DFT results

Calculations on PtNi2CuAl4 in P4mm with DFT-PBEsol yield a wavenumber of the lowest-lying optical phonon at the Brillouin zone centre (negative if imaginary) of 75.28 cm^-1. Calculations on CdGeTe in #156 with DFT (LDA) yield a wavenumber of the lowest-lying optical phonon at the Brillouin zone centre (negative if imaginary) of 83.11 cm^-1. Calculations on C14H12N2S4 in P-1 (at 4 GPa) with MACE-MPA-0+D3(BJ) (machine-learned potential) yield a wavenumber of the lowest-lying optical phonon at the Brillouin zone centre (negative if imaginary) of 63.60 cm^-1. Calculations on YAlN2 in C2/m with SevenNet-l3i5+D3(BJ) (machine-learned potential) yield a wavenumber of the lowest-lying optical phonon at the Brillouin zone centre (negative if imaginary) of -46.38 cm^-1. Calculations on InAuO2 in #166 (lattice fixed to that of AgInO2) with MACE-MPA-0 (machine-learned potential) yield a wavenumber of the lowest-lying optical phonon at the Brillouin zone centre (negative if imaginary) of 83.98 cm^-1. With GFN1-xTB (tight binding), we obtain for ordered AlAs0.8P0.2 in #82 a wavenumber of the lowest-lying optical phonon at the Brillouin zone centre (negative if imaginary) of 88.58 cm^-1. With MACE-MPA-0 (machine-learned potential), we obtain for CoMoGe in #62 a wavenumber of the lowest-lying optical phonon at the Brillouin zone centre (negative if imaginary) of 68.96 cm^-1. Calculations on SrTa2As2O11 in Cm with PET-MAD-S 1.6 (machine-learned potential) yield a wavenumber of the lowest-lying optical phonon at the Brillouin zone centre (negative if imaginary) of -78.16 cm^-1. Calculations on FeRhSr2Ge2 in #115 with SevenNet-0 (machine-learned potential) yield a wavenumber of the lowest-lying optical phonon at the Brillouin zone centre (negative if imaginary) of 62.27 cm^-1. Calculations on ordered Sc0.25In0.25Al0.5N in #156 (-1% [0001] uniaxial strain) with DFT-PBEsol yield a wavenumber of the lowest-lying optical phonon at the Brillouin zone centre (negative if imaginary) of 85.68 cm^-1, an ε∞ (isotropic average) of 5.923 and a n∞ (orientational average) of 2.434. Calculations on YBO2Se in #36 with SG4 yield a wavenumber of the lowest-lying optical phonon at the Brillouin zone centre (negative if imaginary) of 75.26 cm^-1, an ε∞ (isotropic average) of 4.344 and a n∞ (orientational average) of 2.084. Calculations on La4PTe3 in #139 with PET-OMat-S (machine-learned potential) yield a wavenumber of the lowest-lying optical phonon at the Brillouin zone centre (negative if imaginary) of 47.35 cm^-1. With PET-OMat-S (machine-learned potential), we obtain for Ru2YP2 in #129 a wavenumber of the lowest-lying optical phonon at the Brillouin zone centre (negative if imaginary) of 60.62 cm^-1. Calculations on BiCsTe2 in #160 with DFT-PBEsol yield a wavenumber of the lowest-lying optical phonon at the Brillouin zone centre (negative if imaginary) of 44.99 cm^-1. Calculations on TiO2 in #194 (under an applied pressure of 6 GPa) with DFT-PBEsol yield a wavenumber of the lowest-lying optical phonon at the Brillouin zone centre (negative if imaginary) of -133.0 cm^-1, an ε∞ (isotropic average) of 3.168, a n∞ (orientational average) of 1.780 and an extraordinary minus ordinary refractive index of 0.007. Experiment gives TiO2 (P42/mnm) at ambient pressure an electronic permittivity of 6.34 (average over crystal directions). Experiment gives TiO2 (phase not stated) at ambient pressure a refractive index of 2.555 (single crystal, at 690.7 nm, 298 K). Experiment gives TiO2 (rutile, P42/mnm) at ambient pressure a size of the birefringence of 0.287 (visible). Calculations on Bi5Ti3In in #191 with PET-OMat-S (machine-learned potential) yield a wavenumber of the lowest-lying optical phonon at the Brillouin zone centre (negative if imaginary) of -59.34 cm^-1. Calculations on ZrGeO4 in R-3m with MACE-MPA-0 (machine-learned potential) yield a wavenumber of the lowest-lying optical phonon at the Brillouin zone centre (negative if imaginary) of -133.1 cm^-1. Calculations on NiCoSe3 in Cmc21 with PET-OMat-S (machine-learned potential) yield a wavenumber of the lowest-lying optical phonon at the Brillouin zone centre (negative if imaginary) of 60.43 cm^-1. Calculations on CuAl4Sb4Te in Cm with PET-OMAD-S (machine-learned potential) yield a wavenumber of the lowest-lying optical phonon at the Brillouin zone centre (negative if imaginary) of 26.50 cm^-1. Calculations on ordered Hg0.5Zn0.5Te in #186 with PET-OMat-S (machine-learned potential) yield a wavenumber of the lowest-lying optical phonon at the Brillouin zone centre (negative if imaginary) of 19.46 cm^-1. Calculations on Pt2LaGeSb in #129 with PET-OMat-S (machine-learned potential) yield a wavenumber of the lowest-lying optical phonon at the Brillouin zone centre (negative if imaginary) of -37.16 cm^-1. Calculations on SrCuOF in P4/nmm with SevenNet-0 (machine-learned potential) yield a wavenumber of the lowest-lying optical phonon at the Brillouin zone centre (negative if imaginary) of -182.6 cm^-1. Calculations on AlBiBr6 in #148 with SevenNet-0 (machine-learned potential) yield a wavenumber of the lowest-lying optical phonon at the Brillouin zone centre (negative if imaginary) of 45.83 cm^-1. Calculations on NiCoRu2Si4 in #65 with SevenNet-0 (machine-learned potential) yield a wavenumber of the lowest-lying optical phonon at the Brillouin zone centre (negative if imaginary) of -42.66 cm^-1.